First-principles data

GGA-PBEsol predicts that Zr2Ta2SiGe in Imma (-1% biaxial strain in the (001) plane) has a volume of 17.7 Å³ per atom.
vdW-DF-cx gives Zr3TiSSe7 in P3m1, #156 a volume of 23.7 Å³ per atom.
AM05 predicts that BaRu2SiP in I4mm has a volume of 19.3 Å³ per atom.
LDA predicts that antimony telluroiodide in P3m1, #156 has a volume of 34.4 Å³ per atom. Experiment gives SbTeI (C2/m) a volume of 34.63 Å³/atom (diffraction).
optB88-vdW predicts that AcCsSeTe in R3m, #160 has a volume of 41.9 Å³ per atom.
r2SCAN+D3(BJ) predicts that TiSi4C5 in P3m1, #156 has a volume of 10.8 Å³ per atom.
r²SCAN gives copper indium telluride in I-42d, #122 a volume of 30.3 Å³ per atom. Experiment gives it a volume of 29.33 Å³/atom (diffraction).
PET-OMat-S (machine-learned potential) gives ZnRu2W in Fm-3m, #225 (5 GPa) a volume of 14.1 Å³ per atom.